WPtSe2Te2 in No. 156 was studied in r²SCAN+D3(BJ), where its average DOS within approximately ±0.2 eV of the Fermi level equals 0.473 states/eV per atom.

Pt3SSe3Te2 in No. 156 ((0001)-plane biaxial strain: +1.5%) was studied in PBE+D3(BJ) (remark: doubtful), where its average DOS within approximately ±0.2 eV of the Fermi level equals 0.301 states/eV per atom.

Within r2SCAN meta-GGA, MgReSbBi in No. 139 (remark: doubtful) is found to have an average DOS within approximately ±0.2 eV of the Fermi level of 0.707 states/eV per atom.

ReRu2Si in No. 225 (keeping the CrRu2Si lattice) was studied in DFT (PBE), where its average DOS within approximately ±0.2 eV of the Fermi level equals 1.296 states/eV per atom, its mean Fermi speed equals 2.547 10⁵ m/s, its spin polarization P close to the Fermi level equals 23.52 % and its largest local magnetic moment (spin contribution) equals 0.400 μB.

Within DFT (PBEsol), Zr4TiN5 in C2/m (+3% biaxial strain in the (001) plane, other dimensions held) is found to have an average DOS within approximately ±0.2 eV of the Fermi level of 0.407 states/eV per atom.

Within WC, PdPtTe2 in No. 164 is found to have an average DOS within approximately ±0.2 eV of the Fermi level of 0.515 states/eV per atom and a mean Fermi speed of 5.802 10⁵ m/s.

Co5Pd3 in No. 12 was studied in vdW-DF-cx, where its average DOS within approximately ±0.2 eV of the Fermi level equals 1.019 states/eV per atom, its spin polarization P close to the Fermi level equals -73.82 % and its largest local magnetic moment (spin contribution) equals 1.817 μB.

Ag3Cu4Al3 in No. 156 was studied in PBE+SOC (remark: doubtful), where its average DOS within approximately ±0.2 eV of the Fermi level equals 0.219 states/eV per atom.

Ag2CuSn in No. 31 (+2.25% shear deformation between [001] and [100]) was studied in DFT (PBE), where its average DOS within approximately ±0.2 eV of the Fermi level equals 0.274 states/eV per atom, its strain energy per atom equals 0.900 meV per atom and its shear stress σs equals 0.732 GPa.

Within r2SCAN meta-GGA, MoRh in No. 123 is found to have an average DOS within approximately ±0.2 eV of the Fermi level of 0.489 states/eV per atom and a mean Fermi speed of 7.608 10⁵ m/s.

Cu was studied in DFT (PBEsol), where its average DOS within approximately ±0.2 eV of the Fermi level equals 0.298 states/eV per atom, its mean Fermi speed equals 10.94 10⁵ m/s, its VRH shear modulus G equals 58.56 GPa, its VRH-averaged elastic modulus E equals 157.2 GPa, its C11 equals 205.7 GPa and its C12 equals 146.1 GPa. Experiment gives Cu (Fm-3m) a shear modulus of 45 GPa (fcc), a Young's modulus of 117 GPa (hard temper), a C11 of 169 GPa (fcc) and a C12 of 122 GPa.

Within PBE+U, NbO2 in P42/mnm (on the lattice of VO2) is found to have an average DOS within approximately ±0.2 eV of the Fermi level of 0.499 states/eV per atom.

cubic SrRuO3 in No. 221 was studied in MS2 (remark: doubtful), where its average DOS within approximately ±0.2 eV of the Fermi level equals 0.235 states/eV per atom.

C15b Laves phase MgCu4Sn was studied in optB88-vdW (remark: doubtful), where its average DOS within approximately ±0.2 eV of the Fermi level equals 0.147 states/eV per atom.

SnSi4C2Ge3 in No. 8 was studied in PBE+D3, where its average DOS within approximately ±0.2 eV of the Fermi level equals 0.055 states/eV per atom.

Within WC, NaAu2 in Fd-3m is found to have an average DOS within approximately ±0.2 eV of the Fermi level of 0.228 states/eV per atom.

Within r2SCAN meta-GGA, CoRuAl in F-43m is found to have an average DOS within approximately ±0.2 eV of the Fermi level of 0.700 states/eV per atom, a spin polarization P close to the Fermi level of -47.01 % and a largest local magnetic moment (spin contribution) of 2.010 μB.

SnPd3 in No. 221 (keeping the CoPd3 lattice) was studied in DFT (PBE) (remark: doubtful), where its average DOS within approximately ±0.2 eV of the Fermi level equals 0.223 states/eV per atom.

Pt2Ge in P63/mmc (at 3 GPa) was studied in DFT (PBE), where its average DOS within approximately ±0.2 eV of the Fermi level equals 0.549 states/eV per atom.

Within WC, RhCd2 in No. 123 ((001)-plane biaxial strain: +1.6%) is found to have an average DOS within approximately ±0.2 eV of the Fermi level of 0.399 states/eV per atom, a mean Fermi speed of 6.939 10⁵ m/s, a strain energy per atom of 4.542 meV per atom and a mean in-plane normal stress in the tension-positive convention of 2.159 GPa.

Within DFT (PBEsol), a nanosheet of ordered NbS1.5Se0.5 (biaxial in-plane strain ε = +4.8%) is found to have an average DOS within approximately ±0.2 eV of the Fermi level of 0.876 states/eV per atom, a strain energy per atom of 57.83 meV per atom and an average in-plane stress (tensile positive) of 5.718 N/m.

shandite-type Ni3Pb2Se2 ((10-10)-plane biaxial strain: -0.75%) was studied in DFT (PBEsol), where its average DOS within approximately ±0.2 eV of the Fermi level equals 0.551 states/eV per atom, its strain energy per atom equals 0.668 meV per atom and its mean in-plane normal stress in the tension-positive convention equals -0.752 GPa.

Within DFT (PBE), LaNdCuO4 in No. 107 is found to have an average DOS within approximately ±0.2 eV of the Fermi level of 0.806 states/eV per atom, a spin polarization P close to the Fermi level of 89.53 % and a largest local magnetic moment (spin contribution) of 2.670 μB.

Within DFT (PBE), PtIrNi2Si4 in Pm is found to have an average DOS within approximately ±0.2 eV of the Fermi level of 0.245 states/eV per atom.

Within DFT (PBEsol), L10 CoPt in No. 123 is found to have an average DOS within approximately ±0.2 eV of the Fermi level of 1.096 states/eV per atom, a mean Fermi speed of 3.922 10⁵ m/s, a spin polarization P close to the Fermi level of -63.68 % and a largest local magnetic moment (spin contribution) of 1.935 μB. In experiments on it, the ordered moment is 1.7 μB (for Co, on a powder).

WMoN2Br2 in No. 187 was studied in WC, where its average DOS within approximately ±0.2 eV of the Fermi level equals 0.737 states/eV per atom.

Within DFT-LDA, Pd3Ni3GeSi2 in P-6 is found to have an average DOS within approximately ±0.2 eV of the Fermi level of 0.262 states/eV per atom.

Within r2SCAN meta-GGA, Au3Ge in No. 225 is found to have an average DOS within approximately ±0.2 eV of the Fermi level of 0.180 states/eV per atom and a mean Fermi speed of 12.14 10⁵ m/s.

ordered GaAs0.5Sb0.5 in No. 115 was studied in DFT (PBEsol), where its average DOS within approximately ±0.2 eV of the Fermi level equals 0.401 states/eV per atom.

Within PW91, a nanosheet of HfSeTe (biaxial in-plane strain ε = +0.75%) is found to have an average DOS within approximately ±0.2 eV of the Fermi level of 0.200 states/eV per atom.

Ga4Sn3Pb in I-42m (at 1.5 GPa) was studied in revPBE+D3(BJ), where its average DOS within approximately ±0.2 eV of the Fermi level equals 0.477 states/eV per atom.

Within DFT (PBE), beta′-MgAg ((111)-plane biaxial strain: +1.5%) is found to have an average DOS within approximately ±0.2 eV of the Fermi level of 0.290 states/eV per atom and a mean Fermi speed of 12.80 10⁵ m/s.